DFT results

| crystal | space group | system | experiment | method | remark | result |
|---|---|---|---|---|---|---|
| monoclinic GaAl$_3$AsSb$_3$ | Cm | -1% biaxial strain in the (100) plane | - | DFT (LDA) | - | computed band gap 0.55 eV |
| Ti3AgS3 | P63/mmc | - | - | DFT (LDA) | - | mass per unit volume 4.649 g/cm3; mean nearest-neighbour distance 2.422 Å; unit-cell edge length a 8.010 Å; unit-cell parameter c 4.470 Å; avg. NN distance at the Ti site (11 neighbors) 2.762 Å |
| hexagonal ordered W$_{0.5}$Mo$_{0.5}$Ru$_3$ | P-6m2 | - | - | RPBE | - | computed band gap 0.00 eV |
| trigonal Ba$_2$ZrVS$_6$ | P-3m1 | -0.75% biaxial strain in the (11-20) plane | - | CHGNet 0.3.0 (machine-learned potential) | - | E$_{strain}$ 0.441 meV per atom; mean in-plane stress σ$_∥$ (positive = tensile) -0.368 GPa |
| trigonal SnPb$_5$C$_4$Ge$_2$ | P3m1 | - | - | DFT (PBEsol) | - | atomic volume 21.2 Å³/atom |
| SnSiGe2 | P31m | +3% biaxial strain in the (0001) plane, other dimensions held | - | PET-OMat-S (machine-learned potential) | - | E$_{strain}$ 18.63 meV per atom; mean in-plane stress σ$_∥$ (positive = tensile) 3.596 GPa |
| trigonal ZrSSe | P3m1 | - | - | PBE+D3(BJ) | - | Hill-averaged shear modulus G$_H$ 26.73 GPa; polycrystalline Young's modulus (Hill) 64.94 GPa; c$_{11}$ 123.9 GPa; c$_{12}$ 25.18 GPa; c$_{13}$ 9.36 GPa |
| In6N5P | P3m1 | - | - | GFN1-xTB (tight binding) | - | incompressibility 71 GPa |
| Au3In4Sn2 | P-3m1 | P-3m1 order with 67% unlike pairs | - | DFT (PBE) | - | near-Fermi-level density of states (DOS, window half-width ≈ 0.2 eV) 0.356 states/eV per atom |
| PbGe5C6 | P3m1 | on the lattice of PbSi5C6 | - | PBE0@PBE | - | computed direct gap E$_g$,dir 3.118 eV |
| monoclinic CrPtTe$_4$ | P2/m | at 8 GPa | - | rev-vdW-DF2 | - | unit-cell edge length a 5.290 Å; cell parameter along the b axis 3.879 Å; unit-cell parameter c 6.664 Å; mass per unit volume 9.197 g/cm3; mean nearest-neighbour distance 2.640 Å; shortest Cr–X distance (X in the first shell) 2.631 Å |
| monoclinic ordered PbSe$_{0.125}$Te$_{0.875}$ | C2/m | - | - | PET-MAD-S 1.6 (machine-learned potential) | - | Hill-averaged shear modulus G$_H$ 20.19 GPa; polycrystalline Young's modulus (Hill) 51.69 GPa; Voigt-Reuss-Hill Poisson ratio ν$_{VRH}$ 0.280; longitudinal sound speed in the polycrystalline material 2.889 km s⁻¹; transverse wave speed c$_T$ in a polycrystalline solid 1.596 km s⁻¹; Debye temperature Θ$_D$ from the average sound velocity 162.7 K |
| fluorite-type AuIn$_2$ | - | - | volume 22.91 Å³/atom (diffraction) | MS2 | - | atomic volume 22.9 Å³/atom |
| ScYAl2O6 | P-3m1 | - | - | MACE-MPA-0 (machine-learned potential) | - | lowest Γ-point phonon frequency excluding acoustic modes (imaginary reported as negative) 120.7 cm⁻¹ |
| Ca3AsPO8 | R3m | +3% uniaxial strain along [11-20], other dimensions held | - | PET-OMAD-S (machine-learned potential) | - | E$_{strain}$ 4.051 meV per atom; stress along the uniaxial loading direction (positive for tension) 3.616 GPa |
| orthorhombic Mg$_2$CdO$_3$ | Immm | +3% biaxial strain in the (001) plane | - | HSE06@PBE | - | computed direct gap E$_g$,dir 3.815 eV |
| monoclinic In$_2$GeHfO$_7$ | Cm | - | - | DFT (PBE) | doubtful | unit-cell edge length a 6.744 Å |
| cubic Ag | Im-3m | - | - | DFT (r2SCAN) | doubtful | near-Fermi-level density of states (DOS, window half-width ≈ 0.2 eV) 0.270 states/eV per atom |
| δ-MgB$_2$H$_8$ | - | - | - | r²SCAN+D4 | - | direction-averaged hole mass m$_h$ (harmonic mean) 1.996 m₀ |
| SnMoSe4 | - | sheet, +1.6% uniaxial strain in its plane, at right angles to a shortest lattice vector | - | RPBE | - | vacuum work function 5.20 eV |
| trigonal TiS$_2$ | P-3m1 | on the lattice of HfS2 | - | HSEsol | - | computed direct gap E$_g$,dir 1.019 eV |
| zinc-blende GaBi | F-43m | -3% biaxial strain in the (110) plane | - | DFT (PBE) | without LO-TO splitting | maximum zone-center phonon frequency (no LO-TO splitting) 181 cm⁻¹ |
| spinel ZnGa2O4 | Fd-3m | +2.4% uniaxial strain along [111] | - | PET-MAD-S 1.6 (machine-learned potential) | - | E$_{strain}$ 5.209 meV per atom; stress along the uniaxial loading direction (positive for tension) 6.853 GPa |
| monoclinic ordered PbS$_{0.5}$Se$_{0.5}$ | C2/m | - | - | DFT (PBEsol) | - | atomic volume 27.0 Å³/atom |
| trigonal GdAlO$_3$ | P3m1 | on the lattice of GdScO3 | unstrained GdAlO3 (Pnma): optical gap 7.08 eV (host exciton energy) | DFT (LDA) | - | computed band gap 1.94 eV |
| Mg2CdCaSe4 | Cm | +1% biaxial strain in the (001) plane | - | HSE06@PBE | - | computed band gap 2.74 eV |
| WNbGe2Si2 | P4mm | - | - | DFT (PBE) | - | formation energy from the elements -0.23 eV atom⁻¹ |
| CaPb2Zr3O9 | P4mm | -0.5% biaxial strain in the (001) plane | - | DFT (PBEsol) | - | lattice strain Δd/d$_0$ of the (001) planes 0.620 % |
| trigonal HfSi$_7$C$_4$Ge$_4$ | P3m1 | - | - | rev-vdW-DF2 | - | mass per unit volume 4.891 g/cm3; mean nearest-neighbour distance 2.140 Å; unit-cell edge length a 3.048 Å; unit-cell parameter c 30.11 Å; avg. NN distance at the Hf site (10 neighbors) 2.952 Å |
| tetragonal ZrRuNiSi$_2$ | I-4m2 | - | - | PET-OMat-S (machine-learned potential) | - | Hill-averaged shear modulus G$_H$ 79.87 GPa; polycrystalline Young's modulus (Hill) 207.9 GPa; c$_{11}$ 252.5 GPa; c$_{12}$ 138.6 GPa; c$_{13}$ 123.7 GPa; c$_{33}$ 293.6 GPa |
| trigonal CaHgZn$_2$S$_4$ | P3m1 | - | - | DFT (PBE) | without LO-TO splitting | maximum zone-center phonon frequency (no LO-TO splitting) 345 cm⁻¹ |
| monoclinic Ge$_2$SiN$_4$ | P2$_1$/m | -1.5% biaxial strain in the (001) plane | - | r²SCAN+D3(BJ) | - | computed band gap 3.55 eV |